First-principles data

[PET-OMAD-S (machine-learned potential)] GeN4Si2 (space group Pm, No. 6): V/N = 11.1 Å^3/atom
[rigid-ion Morse (force field)] SnSi2O6 (space group C222): V/N = 16.8 Å^3/atom
[SCAN] AuInSb2 (space group P3m1, No. 156): V/N = 30.8 Å^3/atom
[MACE-MPA-0 (machine-learned potential)] CrMo5N8Zr2 (space group P2/m, No. 10): V/N = 10.5 Å^3/atom
[PET-OMat-S (machine-learned potential)] Fe4CoPt5 (space group P4/mmm), -2.25% uniaxial strain along [100]: V/N = 12.9 Å^3/atom
[GGA-PBEsol] MgCd3Se2Te2 (space group P3m1): V/N = 30.6 Å^3/atom
[Vashishta (force field)] 3C-silicon carbide, biaxial ε∥ = -1.5%, (110) plane: V/N = 10.1 Å^3/atom [experiment: unstrained SiC (F-43m): volume = 10.35 Å³/atom (diffraction)]
[PET-MAD-S 1.6 (machine-learned potential)] Cl6Na2Pt (space group Fm-3m, No. 225): V/N = 24.3 Å^3/atom
[MACE-MPA-0 (machine-learned potential)] Ag2BrCl4Cu3 (space group R3m, No. 160): V/N = 23.3 Å^3/atom
[DFT-LDA] Cr2S3 (chromium sesquisulfide) (space group R-3, No. 148): V/N = 14.8 Å^3/atom
[SevenNet-0 (machine-learned potential)] Fe2OS2Sr (space group Pmmn, No. 59): V/N = 20.9 Å^3/atom
[GGA-PBEsol] ordered Ga0.5Al0.5N (space group P3m1, No. 156), biaxial ε∥ = -0.8%, (0001) plane: V/N = 10.8 Å^3/atom
[EAM (force field)] L10 FeNi (space group P4/mmm, No. 123), biaxial ε∥ = +0.5%, (001) plane: V/N = 10.3 Å^3/atom [experiment: unstrained FeNi (P4/mmm): volume = 11.49 Å³/atom (diffraction)]
[GGA-PBEsol] Si11Sn (space group P3m1, No. 156), biaxial ε∥ = -1.5%, (0001) plane: V/N = 20.5 Å^3/atom
[vdW-DF-cx] Ga4PbSi (space group R3m, No. 160): V/N = 21.7 Å^3/atom
[PET-OMat-S (machine-learned potential)] C3Ge3NbSi5 (space group P3m1, No. 156): V/N = 15.0 Å^3/atom
[GGA-PBEsol] NbO5Ta (space group Pmn21, No. 31): V/N = 13.8 Å^3/atom
[GGA-PBE] AsNi7P3Tm2 (space group Pmn21, No. 31): V/N = 13.5 Å^3/atom
[MACE-MPA-0 (machine-learned potential)] Hf4N7NbZr2 (space group C2/m, No. 12), +3% uniaxial deformation along [001]: V/N = 11.9 Å^3/atom
[optB88-vdW] ordered Mg0.375Zn0.625O (space group Pm, No. 6), Pm configuration, 42% heteroatomic pairs: V/N = 12.2 Å^3/atom
[PET-OMat-S (machine-learned potential)] AgF6GaK2 (space group Fm-3m, No. 225): V/N = 16.3 Å^3/atom
[SevenNet-0 (machine-learned potential)] TaNbO4 (space group P21/c), -3% uniaxial strain along [100]: V/N = 12.0 Å^3/atom
[r²SCAN] Y2ScInN4 (space group Cm), +2% biaxial strain in the (001) plane: V/N = 13.7 Å^3/atom
[GGA-PBEsol] Al2Co (space group P-3m1, No. 164): V/N = 13.3 Å^3/atom